Calculated properties

In experiments on AgInTe2 (chalcopyrite, I-42d), the refractive index is 3.4.
Q: What does DFT-r2SCAN give for orthorhombic AgInTe2 (silver indium telluride) in Pmc21?
A: The strong-absorption onset (α = 10 μm⁻¹) is 1.950 eV, the optical reflectance for 589 nm light is 29.67 %, the 589 nm refractive index is 3.276, the k at 589 nm is 0.589, the 193 nm refractive index is 1.395 and the k at 193 nm is 2.058.

Task: estimate the AM05 result for monoclinic Cd4HgO5 in C2/m.
Answer: ΔEf -0.98 eV atom⁻¹

Task: estimate the DFT-HSE06 result for cubic Cu4As6N12O in I-43m (at 12 GPa).
Answer: theoretical VBM–CBM gap 0.00 eV

Task: estimate the PET-OMat-S (machine-learned potential) result for cubic Sc2PdZn in Fm-3m (remark: without LO-TO splitting).
Answer: highest Γ-point phonon frequency 215 cm^-1

Q: What does SevenNet-l3i5 (machine-learned potential) give for orthorhombic LaHfAgN in Cmcm?
A: The ΔEf is -0.90 eV atom⁻¹.

Task: estimate the DFT-HSE06 result for tetragonal CaZnSiGeN4 in I-4.
Answer: theoretical VBM–CBM gap 3.63 eV

Task: estimate the DFT-r2SCAN result for tetragonal Fe3Ir in P4/mmm (+1.2% biaxial strain in the (001) plane).
Answer: net magnetization 2.43 μB per atom

Q: What does DFT-PBEsol give for monoclinic FeCu2 in P21/m (on the lattice of FeIr2)?
A: The net magnetization is 0.00 μB per atom.

Task: estimate the WC result for monoclinic CsHP2MoO9 in P21/c (remark: doubtful: it includes the strain energy of another functional's geometry).
Answer: ΔEf -2.10 eV atom⁻¹

Q: What does DFT (LDA) give for monoclinic C18H12 in C2/c (at 1.5 GPa)?
A: The electron effective mass m* is 1.09 m_0.

When GaTe0.5Se0.5 (alloy, monoclinic, C2/m) is measured, the band gap is 1.8 eV (nanostructure, photoluminescence).
Q: What does HSE06@PBE give for hexagonal Ga2TeSe in P63mc (+0.8% biaxial strain in the (0001) plane)?
A: The theoretical VBM–CBM gap is 0.89 eV.

Experiment gives LiNbO3 (R3c) an optical gap of 3.7 eV (single crystal).
Task: estimate the vdW-DF-cx result for ilmenite-type LiNbO3 in R-3.
Answer: theoretical VBM–CBM gap 4.00 eV

Q: What does PBE0-1/3 give for orthorhombic Mg2AgBr5 in Cmcm?
A: The theoretical minimum direct band gap is 5.128 eV.

Q: What does rSCAN give for hexagonal Cs3Cl2Br in P-6m2 (+1.6% uniaxial strain along [0001])?
A: The theoretical minimum direct band gap is 4.906 eV.

Task: estimate the HSE06+D3 result for rhombohedral COS (carbon oxysulfide) in R3m (at 1.5 GPa).
Answer: dilatation ΔV/V -16.43 %

Task: estimate the DFT-r2SCAN result for monoclinic Cd3SbBr3 in Pm.
Answer: transverse sound velocity vt of the polycrystalline aggregate 1.110 km/s and Debye characteristic temperature from elastic data 111.3 K